* Zr3MoN4 (Pmm2): PBEsol (remark: without LO-TO splitting) top zone-centre optical mode 653 1/cm
* ZrSn2 (I4/mcm), on the lattice of NbSn2: HSE06 (remark: without LO-TO splitting) top zone-centre optical mode 287 1/cm
* HfNiCuIn (F-43m): HSE06 N(E) within ~0.2 eV of E_F 0.285 states/eV per atom, average band velocity magnitude at E_F 5.842 10⁵ m/s
* Mg2Sc6O (Fm-3m): PBEsol volume per atom 20.3 Å^3/atom
* Cd3S2Se (C2/c): PBEsol (remark: without LO-TO splitting) top zone-centre optical mode 256 1/cm
* Mo4WRu3 (P4/mmm): PBEsol N(E) within ~0.2 eV of E_F 1.257 states/eV per atom
* Ga5Al2P3Sb4 (R3m), at 1.5 GPa: r2SCAN a-axis length 4.110 Å, unit-cell parameter c 70.57 Å, density ρ 4.740 g/cm3, nearest-neighbor distance averaged over all atoms 2.463 Å, smallest first-neighbour distance of aluminum 2.353 Å, longest center-to-vertex distance in the Al coordination polyhedron 2.580 Å
* Ca2AuO2Br (R-3m), -1.5% biaxial strain in the (0001) plane: LDA volume per atom 18.3 Å^3/atom
* MnCu4In (F-43m), +3% uniaxial strain along [110]: r2SCAN+rVV10 theoretical band gap E_g 0.00 eV
* GaAlNP (P3m1), at 3 GPa: r2SCAN a-axis length 3.482 Å, unit-cell parameter c 5.758 Å, density ρ 3.891 g/cm3, nearest-neighbor distance averaged over all atoms 2.020 Å, smallest first-neighbour distance of nitrogen 1.872 Å, longest center-to-vertex distance in the N coordination polyhedron 2.091 Å
* Mg3BN3 (P4/mmm), -2% biaxial strain in the (001) plane: r2SCAN strain-induced change in total energy 8.815 meV/atom, average of the two in-plane principal stresses (tension taken as positive) -6.669 GPa
* BaPdZnAs2 (I-4m2): PBEsol (remark: without LO-TO splitting) top zone-centre optical mode 186 1/cm
* RbCa2Cl5 (Immm), +1.2% shear strain between [010] and [100]: LDA strain-induced change in total energy 0.104 meV/atom, σ_shear 0.112 GPa
* In2Ga4NP4As (P1), -0.5% biaxial strain in the (100) plane: DD-RSH-CAM theoretical E_g^dir 1.037 eV
* RhAsSe (P213), +1.5% biaxial strain in the (111) plane: HSE06 theoretical band gap E_g 1.34 eV
* Sr2BiBr (R-3m): r2SCAN volume per atom 38.0 Å^3/atom
* ordered MgS0.5Se0.5 (I-42d): r2SCAN density ρ 2.726 g/cm3, nearest-neighbor distance averaged over all atoms 2.483 Å, a-axis length 5.798 Å, unit-cell parameter c 11.57 Å, closest interatomic contact involving magnesium 2.456 Å
* Zn2GeO4 (Cmmm): PBE0 (remark: without LO-TO splitting) top zone-centre optical mode 754 1/cm [experiment: Zn2GeO4 (R-3): highest zone-centre phonon 802 cm⁻¹ (micro-Raman)]
* TiNbV2N4 (P3m1): PBEsol+DMFT max. long-lived d moment (PM state) 0.314 μ_B, max. d-shell μ_inst 1.810 μ_B, quasi-particle mass in units of the bare band mass 1.330
* ordered CaSn0.5Ge0.5P2 (I-4): HSE06 (remark: without LO-TO splitting) top zone-centre optical mode 390 1/cm
* Cu3Au-type HfPt3: HSE06 volume per atom 16.0 Å^3/atom [experiment: HfPt3 (P63/mmc): volume 15.83 Å³/atom (diffraction)]
* Ni2CuAgC8N8 (Amm2): r2SCAN+D3(BJ) (remark: doubtful: two programs disagree under rVV10) ΔE_mix vs. Cmcm NiCuC4N4 and Cmcm NiAgC4N4 11.48 meV/atom
* SrLaPd2As2 (P-3m1): PET-OMat-S (machine-learned potential) formation energy per atom -1.13 eV/atom
* Ga4As2BiP (I-4): vdW-DF2 (remark: without LO-TO splitting) top zone-centre optical mode 277 1/cm